Calculated properties

r²SCAN-L predicts that Ni3Ti-type Pd$_3$Zr has a lattice parameter a of 5.680 Å and a unit-cell parameter c of 9.332 Å. In experiments on it, a = 5.612, c = 9.235 Å.